## CsCNO (Pnma)
GGA-PBEsol results
cell length a: 7.789 Å
unit-cell edge length b: 6.436 Å
unit cell dimension c: 7.487 Å
ρ_calc: 3.096 g cm⁻³
average nearest-neighbor distance: 1.678 Å
shortest interatomic distance d_min: 1.201 Å

## ordered Cd₀.₅Zn₀.₅Se₀.₅Te₀.₅ (R3m), Al incorporated on the Zn sublattice (Al_{Zn}), 25% Al-doped
GGA-PBE results
cell length a: 4.396 Å
unit cell dimension c: 21.60 Å
doped-site bond distance d_avg, averaged over the 4 nearest neighbours: 2.601 Å
ΔV_atom/V_atom: 2.113 %

## ditantalum silicide (Fm-3m)
GGA-PBE results
cell length a: 6.047 Å

## SiSn (P3m1)
GGA-PBEsol results
cell length a: 4.199 Å
unit cell dimension c: 10.51 Å

## cadmium metagermanate ilmenite, Sb incorporated on the Cd sublattice (Sb_{Cd}), 12.5% Sb-doped
r²SCAN results
cell length a: 5.132 Å
unit cell dimension c: 15.48 Å
doped-site bond distance d_avg, averaged over the 6 nearest neighbours: 2.400 Å
ΔV_atom/V_atom: 3.067 %

## KLiTe (P4/nmm), Sr substituting for K, 1 in 8
GGA-PBEsol results
cell length a: 4.767 Å
unit cell dimension c: 7.713 Å
doped-site bond distance d_avg, averaged over the 9 nearest neighbours: 3.457 Å
ΔV_atom/V_atom: 0.559 %

## ordered In₀.₅Ga₀.₅P₀.₇₅As₀.₂₅ (Cmm2)
r²SCAN results
cell length a: 8.065 Å
unit-cell edge length b: 8.091 Å
unit cell dimension c: 5.769 Å

## A-lanthanum oxide, P incorporated on the O sublattice (P_{O}) (4-fold site), 16.7% P-doped
GGA-PBE results
cell length a: 3.977 Å
unit cell dimension c: 7.108 Å
doped-site bond distance d_avg, averaged over the 4 nearest neighbours: 3.011 Å
ΔV_atom/V_atom: 17.00 %

## potassium iodide (Fm-3m), Cl incorporated on the I sublattice (Cl_{I}), site fraction 1/16
GGA-PBE results
cell length a: 7.143 Å
doped-site bond distance d_avg, averaged over the 6 nearest neighbours: 3.389 Å
ΔV_atom/V_atom: -1.820 %

## Nb₃Ga₂ intermetallic (P4/mbm)
r²SCAN results
cell length a: 6.901 Å
unit cell dimension c: 3.508 Å
experiment: a = 6.922, c = 3.5 Å (diffraction)

## zirconium silicon telluride (P4/nmm)
GGA-PBEsol results
cell length a: 3.720 Å
unit cell dimension c: 8.925 Å
ρ_calc: 6.639 g cm⁻³
average nearest-neighbor distance: 2.778 Å
shortest interatomic distance d_min: 2.630 Å
experiment: a = 3.7, c = 9.51 Å, density 6.309 g/cm³ (tetragonal, X-ray density from lattice parameters)

## B₃N₂P (Cm)
GGA-PBE results
cell length a: 10.47 Å
unit-cell edge length b: 2.777 Å
unit cell dimension c: 6.694 Å